* AuLiO (space group I4/mmm), lead incorporated on the lithium sublattice, 25% Pb doping: DFT (PBE) lattice constant c 4.674 angstrom, avg. dopant–NN distance (4 neighbors) 2.632 angstrom, per-atom volume change ΔV/V_0 16.15 %
* kesterite-type ZnCu₂GeTe₄, gold incorporated on the zinc sublattice, on 1 of 5 sublattice sites: r2SCAN meta-GGA (remark: doubtful) lattice constant c 12.00 angstrom
* Cu₂SrO₂ (space group I4₁/amd), fluorine incorporated on the oxygen sublattice, 12.5% F doping: DFT (PBE) lattice constant c 10.20 angstrom, avg. dopant–NN distance (2 neighbors) 2.496 angstrom, per-atom volume change ΔV/V_0 2.127 %
* ScGe₂SbTe₅ (space group P3m1), bismuth incorporated on the germanium sublattice (site 2 of 2), on 1 of 8 sublattice sites: rev-vdW-DF2 (remark: doubtful) lattice constant c 17.12 angstrom
* ordered Si₀.₅Ge₀.₅O₂ (space group P1): DFT (PBEsol) (remark: doubtful) lattice constant c 7.227 angstrom
* PdCaF₆ (space group R-3): DFT (PBEsol) lattice constant c 14.55 angstrom [measured: c = 14.59 Å]
* MnCo6Pt (space group P4/mmm): DFT (PBEsol) (remark: doubtful) lattice constant c 7.040 angstrom
* NiO (space group I4/mmm), biaxially strained by +2.4% in the (001) plane: DFT (PBE) (remark: not the ground state; doubtful) lattice constant c 4.110 angstrom
* SnBaF₄ (space group P4/nmm): r2SCAN+D3(BJ) (remark: doubtful) lattice constant c 10.82 angstrom [measured: c = 11.289 Å (powder, X-ray diffraction)]
* Ag2O (space group P42/nnm), N substituting for O, under -0.8% of biaxial strain in the (001) plane, 25% N: DFT (PBEsol) (remark: doubtful) lattice constant c 4.689 angstrom
* Sn₄PbSeTe₄ (space group Fmm2), antimony incorporated on the tellurium sublattice (site 2 of 4), on 1 of 12 sublattice sites: DFT (PBE) lattice constant c 32.18 angstrom, avg. dopant–NN distance (6 neighbors) 3.133 angstrom, per-atom volume change ΔV/V_0 -1.153 %
* K6CSe (space group C2/m): DFT (PBEsol) (remark: doubtful) lattice constant c 14.55 angstrom
* SbTe (space group P-3m1), Bi substituting for Sb (site 3 of 3), 16.7% Bi: PBE+D3(BJ) (remark: doubtful) lattice constant c 23.41 angstrom
* Cd₆S₅Te (space group P3m1), lithium incorporated on the cadmium sublattice (site 4 of 6), 16.7% Li doping: DFT (PBEsol) (remark: doubtful) lattice constant c 20.68 angstrom, avg. dopant–NN distance (4 neighbors) 2.475 angstrom, per-atom volume change ΔV/V_0 -2.449 %
* ordered CdSe₀.₅Te₀.₅ (space group R3m), antimony incorporated on the tellurium sublattice, in-plane biaxial strain of -2.4%, (0001) orientation (pseudocubic {111}), 1-in-7 substitution: DFT (PBEsol) (remark: doubtful) lattice constant c 22.21 angstrom
* HfO₂ (space group P4₂/nmc): DFT (PBE) lattice constant c 5.229 angstrom, ρ 10.38 g/cc, average nearest-neighbor distance around Hf (CN = 4) 2.064 angstrom [measured: HfO2 (tetragonal, P42/nmc): density 10.01 g/cm³ (high-temperature phase)]